DFT results

| formula | symmetry | functional | remark | result | measured |
|---|---|---|---|---|---|
| Fe11Ti(PO4)8 | P-1 | r²SCAN+U | - | maximum local moment m_max 3.50 μ_B; J_s 0.00 T; energy advantage of parallel spin alignment over the best alternative arrangement -14 meV per magnetic atom | - |
| orthorhombic Ni₂RuSi₃ | Pmm2 | r2SCAN meta-GGA | the magnetic order is undecided | maximum local moment m_max 0.21 μ_B; J_s 0.04 T; absolute DOS spin polarization at E_F 41 %; energy advantage of parallel spin alignment over the best alternative arrangement 0.3 meV per magnetic atom | - |
| trigonal CrRu₁₁AlGe₁₁ | P3 | r2SCAN meta-GGA | the magnetic order is undecided | maximum local moment m_max 2.83 μ_B; J_s 0.10 T; energy advantage of parallel spin alignment over the best alternative arrangement -3 meV per magnetic atom | - |
| CaLaNiTaO6 | P21 | r²SCAN+U | - | maximum local moment m_max 1.70 μ_B; J_s 0.00 T; energy advantage of parallel spin alignment over the best alternative arrangement -6 meV per magnetic atom | - |
| triclinic Mg₂₄CrV₅O₃₀ | P1 | r²SCAN+U | - | maximum local moment m_max 3.09 μ_B; J_s 0.00 T; energy advantage of parallel spin alignment over the best alternative arrangement -78 meV per magnetic atom | - |
| rhombohedral BaNi₂(AsO₄)₂ | R3̄ | r²SCAN+U+rVV10 | - | maximum local moment m_max 1.71 μ_B; J_s 0.00 T; energy advantage of parallel spin alignment over the best alternative arrangement -4 meV per magnetic atom | ordered moment 2 μB (for Ni, 4.2 K, neutron diffraction) |
| monoclinic CuTi₂O₅ | C2/m | r²SCAN+U | - | maximum local moment m_max 0.67 μ_B; J_s 0.00 T; energy advantage of parallel spin alignment over the best alternative arrangement -8.5 meV per magnetic atom | - |
| orthorhombic Ag₅Nb₈O₂₄ | P222 | r2SCAN meta-GGA | the magnetic order is undecided | maximum local moment m_max 0.44 μ_B; J_s 0.08 T; absolute DOS spin polarization at E_F 100 %; energy advantage of parallel spin alignment over the best alternative arrangement 1 meV per magnetic atom | - |
| monoclinic UCN | C2/m | r2SCAN meta-GGA | - | maximum local moment m_max 0.97 μ_B; J_s 0.00 T; absolute DOS spin polarization at E_F 0.00 %; energy advantage of parallel spin alignment over the best alternative arrangement -22 meV per magnetic atom | - |
| PbCo6F14 | R-3 | r²SCAN+U | - | maximum local moment m_max 2.68 μ_B; J_s 0.00 T; energy advantage of parallel spin alignment over the best alternative arrangement -9 meV per magnetic atom | - |
| Ta6Co16Si7 | Fm-3m | r2SCAN meta-GGA | the magnetic order is undecided | maximum local moment m_max 1.11 μ_B; J_s 0.00 T; absolute DOS spin polarization at E_F 0.00 %; energy advantage of parallel spin alignment over the best alternative arrangement -9 meV per magnetic atom | - |
| rhombohedral Mn₃FeSi₄ | R3 | r2SCAN meta-GGA | - | maximum local moment m_max 2.11 μ_B; J_s 0.91 T; absolute DOS spin polarization at E_F 53 %; energy advantage of parallel spin alignment over the best alternative arrangement 55 meV per magnetic atom | - |
| CaCu5-type LaNi₅ | P6/mmm | r2SCAN meta-GGA | - | maximum local moment m_max 0.49 μ_B; J_s 0.25 T; absolute DOS spin polarization at E_F 56 %; energy advantage of parallel spin alignment over the best alternative arrangement 25 meV per magnetic atom | - |
| triclinic GdY₇Si₈O₂₈ | P1 | PBE0 | the magnetic order is undecided | maximum local moment m_max 6.86 μ_B; J_s 0.14 T | - |
| cubic Ti₃W | Fm3̄m | r2SCAN meta-GGA | - | maximum local moment m_max 0.98 μ_B; J_s 0.38 T; absolute DOS spin polarization at E_F 16 %; energy advantage of parallel spin alignment over the best alternative arrangement 35 meV per magnetic atom | - |
| orthorhombic Cr₄O₅F₂ | C222₁ | r²SCAN+U+rVV10 | - | maximum local moment m_max 2.40 μ_B; J_s 0.00 T; energy advantage of parallel spin alignment over the best alternative arrangement -38 meV per magnetic atom | - |
| orthorhombic NaNiV₃O₉ | Ama2 | DFT (PBEsol) | the magnetic order is undecided | maximum local moment m_max 1.43 μ_B; J_s 0.11 T | - |
| trigonal Ce₆InO₁₂ | P3̄m1 | r2SCAN meta-GGA | the magnetic order is undecided | maximum local moment m_max 0.38 μ_B; J_s 0.04 T; absolute DOS spin polarization at E_F 96 %; energy advantage of parallel spin alignment over the best alternative arrangement 0.0 meV per magnetic atom | - |
| rhombohedral Fe₃Ni₁₈Al₂B₆ | R3̄m | r2SCAN meta-GGA | the magnetic order is undecided | maximum local moment m_max 3.21 μ_B; J_s 0.47 T; absolute DOS spin polarization at E_F 25 %; energy advantage of parallel spin alignment over the best alternative arrangement 0.0 meV per magnetic atom | - |
| Lu6Ta3C8 | P-31m | r2SCAN meta-GGA | the magnetic order is undecided | maximum local moment m_max 0.04 μ_B; J_s 0.04 T; absolute DOS spin polarization at E_F 11 % | - |
| rhombohedral Al₃RuO₆ | R3 | r2SCAN meta-GGA | the magnetic order is undecided | maximum local moment m_max 0.64 μ_B; J_s 0.13 T; energy advantage of parallel spin alignment over the best alternative arrangement 0.0 meV per magnetic atom | - |
| Pb15CrS32 | I4 | HSE06 hybrid DFT | the magnetic order is undecided | maximum local moment m_max 3.39 μ_B; J_s 0.04 T | - |
| rhombohedral Hf₁₂C₈Sb₈Te | R3̄m | r2SCAN meta-GGA | - | maximum local moment m_max 0.83 μ_B; J_s 0.00 T; absolute DOS spin polarization at E_F 0.00 %; energy advantage of parallel spin alignment over the best alternative arrangement -4 meV per magnetic atom | - |
| monoclinic Co₅Ga₄Ge | C2/m | r2SCAN meta-GGA | - | maximum local moment m_max 0.84 μ_B; J_s 0.00 T; absolute DOS spin polarization at E_F 0.00 %; energy advantage of parallel spin alignment over the best alternative arrangement -14 meV per magnetic atom | - |
| monoclinic Sr₂₁Gd₂O₂₄ | P2/m | r2SCAN meta-GGA | the magnetic order is undecided | maximum local moment m_max 6.84 μ_B; J_s 0.20 T; energy advantage of parallel spin alignment over the best alternative arrangement 0.0 meV per magnetic atom | - |
| orthorhombic Y₂CoCuGa₂ | Pmc2₁ | r2SCAN meta-GGA | - | maximum local moment m_max 1.61 μ_B; J_s 0.00 T; absolute DOS spin polarization at E_F 0.00 %; energy advantage of parallel spin alignment over the best alternative arrangement -71 meV per magnetic atom | - |
| orthorhombic TmMg₂ | Cmcm | r2SCAN meta-GGA | 4f moments left out; the magnetic order is undecided | maximum local moment m_max 0.24 μ_B; J_s 0.05 T; absolute DOS spin polarization at E_F 31 %; energy advantage of parallel spin alignment over the best alternative arrangement 2.3 meV per magnetic atom | - |
| monoclinic CsNb₅W₄Si₁₈N₃₆ | Cm | r2SCAN meta-GGA | the magnetic order is undecided | maximum local moment m_max 0.19 μ_B; J_s 0.02 T; absolute DOS spin polarization at E_F 17 %; energy advantage of parallel spin alignment over the best alternative arrangement 0.0 meV per magnetic atom | - |
| monoclinic SrAg₇FeV₇F₄₈ | C2/m | r²SCANh | the magnetic order is undecided | maximum local moment m_max 3.35 μ_B; J_s 0.05 T | - |
| hexagonal LiMo₂N₃ | P6₃22 | r2SCAN meta-GGA | - | maximum local moment m_max 1.08 μ_B; J_s 0.00 T; energy advantage of parallel spin alignment over the best alternative arrangement -37 meV per magnetic atom | - |
| monoclinic Ca₂ScRhO₆ | P2₁/c | r2SCAN meta-GGA | - | maximum local moment m_max 0.91 μ_B; J_s 0.20 T; absolute DOS spin polarization at E_F 100 %; energy advantage of parallel spin alignment over the best alternative arrangement 34 meV per magnetic atom | - |
| rhombohedral Gd₂O₃ | R3̄m | r2SCAN meta-GGA | - | maximum local moment m_max 6.83 μ_B; J_s 0.00 T; energy advantage of parallel spin alignment over the best alternative arrangement -5 meV per magnetic atom | - |